compound & symmetry & system & functional & remark & result & measured \\
\hline
C15 Mo$_{2}$Hf & - & - & GGA-PBEsol & - & density 11.70 g/cm³; mean distance to the nearest neighbour 2.802 Å; lattice constant a 7.493 Å; mean distance from the Mo site to its 6 nearest neighbours 2.649 Å & a = 7.545 Å (diffraction); Mo2Hf (phase not stated): density = 11.5 g/cm³ (approximate) \\
rhombohedral Ca$_{2}$PBr & R$\bar{3}$m & - & GGA-PBEsol & - & volume 26 Å³ per atom & - \\
B2 BePd & Pm-3m & - & DFT-LDA & - & density of states within about 0.2 eV of the Fermi level 0.400 states/eV per atom; shear modulus (Hill average) 75.02 GPa; Young's modulus (Hill average) 200.8 GPa; elastic constant C11 280.4 GPa; elastic constant C12 170.1 GPa; elastic constant C44 92.20 GPa & - \\
Ga2AlP2As & Cm & - & rSCAN & - & hole mass (harmonic mean over directions) 0.259 m_e & - \\
GaAlN2 & P4/mmm & +1.5% uniaxial strain along [110], other dimensions held & PBE0@PBE & - & calculated band gap 3.0 eV & - \\
hexagonal MoNbN$_{2}$ & P6$_{3}$/mmc & - & PET-OMat-S (machine-learned potential) & - & elastic constant C44 247.0 GPa; Poisson's ratio (Hill average) 0.224; longitudinal speed of sound in a polycrystal 8.610 km/s; transverse speed of sound in a polycrystal 5.133 km/s; elastic Debye temperature 770.9 K & - \\
CaPb3Se4 & Pm-3m & - & GGA-PBEsol & - & volume 28 Å³ per atom & - \\
cubic PtZrGe & F$\bar{4}$3m & - & HSE & - & calculated band gap 1.7 eV & - \\
cubic lithium antimonide & - & - & MS2 & - & volume 17 Å³ per atom & volume = 17.64 Å³/atom (diffraction) \\
tetragonal lithium indium oxide & - & ε$_{biax}$ = +2% in the (001) plane & WC & - & mean electron mass 0.30 electron masses & - \\
Nb$_{2}$CSn MAX phase & - & - & GGA-PBE & - & density of states within about 0.2 eV of the Fermi level 0.438 states/eV per atom & - \\
tetragonal Al$_{2}$TaW & P4/mmm & - & r²SCAN & without LO-TO splitting & top optical phonon 332 cm⁻¹ & - \\
hexagonal AuIr & P$\bar{6}$m2 & - & r²SCAN & - & density of states within about 0.2 eV of the Fermi level 0.956 states/eV per atom; mean Fermi velocity 4.461 10⁵ m/s; spin polarisation near the Fermi level -29.52 %; largest spin moment on one atom 0.519 μB; Drude plasma energy (mean over directions) 6.837 eV; Drude plasma energy (in the basal plane) 7.066 eV & - \\
trigonal ordered AlP$_{0.5}$Sb$_{0.5}$ & P3m1 & ε$_{biax}$ = -1.5% in the (0001) plane & r²SCAN+D3(BJ) & - & calculated band gap 0.8 eV & - \\
rhombohedral ordered HgS$_{0.5}$Te$_{0.5}$ & R3m & - & GGA-PBEsol & - & bulk modulus 48 GPa & - \\
ScAu2Al & Fm-3m & - & PET-OMAD-S (machine-learned potential) & - & longitudinal speed of sound in a polycrystal 3.686 km/s; transverse speed of sound in a polycrystal 1.515 km/s; elastic Debye temperature 197.7 K & - \\
rhombohedral antimony & - & external pressure of 2 GPa & DFT-LDA & - & volume 29 Å³ per atom & Sb (R-3m) at ambient pressure: volume = 30.14 Å³/atom (diffraction) \\
tetragonal B$_{2}$AsSb & P$\bar{4}$m2 & external pressure of 8 GPa & GGA-PBEsol & without LO-TO splitting & top optical phonon 718 cm⁻¹ & - \\
δ′-niobium nitride & P6$_{3}$/mmc & - & GGA-PBE & doubtful: it includes the strain energy of another functional's geometry & energy of formation -1.1 eV per atom & NbN (phase not stated): formation enthalpy = -56.2 kcal/mol (298 K) \\
rhombohedral YTlTe$_{2}$ & R$\bar{3}$m & - & PBE0 & - & calculated band gap 1.4 eV & - \\
CrB-type nickel monoboride & - & ε$_{biax}$ = -1.2% in the (100) plane & DFT-LDA & - & volume 8 Å³ per atom & unstrained NiB (Cmcm): volume = 8.02 Å³/atom (diffraction) \\
rhombohedral Ga$_{2}$Li$_{3}$ & R$\bar{3}$m & - & GGA-PBE & - & volume 15 Å³ per atom & volume = 15.30 Å³/atom (diffraction) \\
tetragonal ordered Hf$_{0.5}$Zr$_{0.5}$B & P4/mmm & - & GGA-PBEsol & - & resistivity at 300 K 10 μΩ cm & - \\
rock-salt titanium carbide & - & ε$_{biax}$ = +1.6% in the (110) plane & GGA-PBEsol & - & resistivity at 300 K 13 μΩ cm & unstrained TiC (Fm-3m): resistivity = 50 μΩ cm (293 K, density 4.5 g/cm3) \\